[AM05] CsAgPbF6 (cesium silver lead fluoride) [P312, #149]: E_f = -1.96 eV per atom
[r2SCAN] CuPt-ordered In2PAs [R3m]: volume = 27.1 A^3/atom
[TASK] BeZnS2 [P3m1], -1% uniaxial strain along [1-100]: theoretical minimum direct band gap = 4.846 eV
[SevenNet-0 (machine-learned potential)] Rb4HClBr2 [P2/m, #10]: lowest zone-center optical phonon frequency (negative if imaginary) = 35.23 cm-1
[LDA] I [P2/c, #13], (001)-plane biaxial strain: +2%: strain energy Es = 1.099 meV atom⁻¹, average in-plane normal stress (+ tensile, − compressive) = 0.235 GPa
[WC] FeSi-type OsSi [P213]: volume = 13.4 A^3/atom; vs experimental value: volume = 13.22 Å³/atom (diffraction)
[PBEsol] Ba3Ga4O9 [R-3m]: theoretical energy gap = 2.16 eV
[MACE-MPA-0 (machine-learned potential)] WSi2 (tungsten silicide) [Fddd, #70]: volume = 13.4 A^3/atom; vs experimental value: WSi2 (I4/mmm): volume = 13.48 Å³/atom (diffraction)
[r2SCAN+D3(BJ)] monoclinic In2Ge2O7 (remark: without LO-TO splitting): highest-frequency Γ mode without LO–TO splitting = 1027 cm-1
[HSE06] Ba3SrAg4S6 [Cm]: theoretical energy gap = 2.38 eV
[r2SCAN] ScInSe2 (scandium indium selenide) [P63/mmc, #194], (0001)-plane biaxial strain: +1%: lowest zone-center optical phonon frequency (negative if imaginary) = 35.13 cm-1
[PET-OMat-S (machine-learned potential)] InGa3P3Sb [Pm, #6]: volume = 24.5 A^3/atom
[PET-MAD-S 1.6+D3(BJ) (machine-learned potential)] CaMgBiBr (calcium magnesium bismuth bromide) [R-3m, #166]: volume = 30.2 A^3/atom
[MACE-MPA-0 (machine-learned potential)] TiSiO4 [I-4]: E_f = -3.05 eV per atom
[r2SCAN] CsScS2 [R-3m]: theoretical minimum direct band gap = 2.777 eV
[HSE06] SmLa2O4Br [P4/mmm, #123]: theoretical energy gap = 0.00 eV
[HSE06] chalcopyrite CdSnAs2 [I-42d]: theoretical energy gap = 0.28 eV; vs experimental value: band gap = 0.26 eV
[LDA] Na2TlInCl4 (sodium thallium indium chloride) [P2/m, #10]: hole effective mass (harmonic mean over directions) = 0.965 mₑ
[rSCAN] AlB2N3 [Imm2, #44], at 8 GPa: volume = 7.0 A^3/atom
[r2SCAN] InGa3Al4Sb8 (indium gallium aluminum antimonide) [R3m, #160]: incompressibility = 53 GPa
[PBEsol] CsAuTe3 (cesium gold telluride) [C2/c, #15] (remark: doubtful: the gap is so narrow that the bands may be inverted): hole effective mass (harmonic mean over directions) = 0.470 mₑ
[PET-OMAD-S (machine-learned potential)] Au-Ag-Al compound Au5AgAl [P4/mmm, #123]: E_f = -0.16 eV per atom
[HSE06+D3(BJ)] PbCl4 [C2/c], at 1.5 GPa: theoretical energy gap = 2.95 eV
[r2SCAN] In2GaAs2Sb [P-3m1, #164], strained +2.25% in shear between [0001] and [1-100]: density of states within about 0.2 eV of the Fermi energy = 0.427 states/eV per atom, strain energy Es = 1.502 meV atom⁻¹, shearing stress (τ) = 0.856 GPa
[LDA] Co-Fe compound Co2Fe3 [C2/m, #12], (001)-plane biaxial strain: +1.2%: magnetic moment per atom = 2.32 μ_B/atom
[HISS+SOC] LaScNi2Ga2 [P-3m1], on the lattice of LaScNi2Sn2 (remark: doubtful: a control may not isolate what it is meant to, or may not be quite as described): density of states within about 0.2 eV of the Fermi energy = 0.411 states/eV per atom
[PBEsol] Fe-Co compound FeCo4 [I4/m, #87]: E_f = 0.03 eV per atom
[LDA] tetragonal GeS2 [I-42d, #122]: volume = 22.0 A^3/atom; vs experimental value: volume = 22.88 Å³/atom (diffraction)
[r2SCAN] Ba3SrAg4Te6 (barium strontium silver telluride) [Cm, #8]: E_f = -1.23 eV per atom
[r2SCAN] MgZnGeS4 [I-4, #82]: density = 3.162 g/cm³, ⟨dNN⟩ = 2.278 angstrom, length of lattice vector a = 5.407 angstrom, lattice constant c = 10.44 angstrom, mean distance d_avg of the 4 nearest atoms from the Mg site = 2.467 angstrom
[PBEsol] Li2BaSrAs2 [P-3m1]: Debye temperature from elastic constants = 303.6 K
[PBEsol] Al4GaSb4As [Imm2]: theoretical minimum direct band gap = 0.612 eV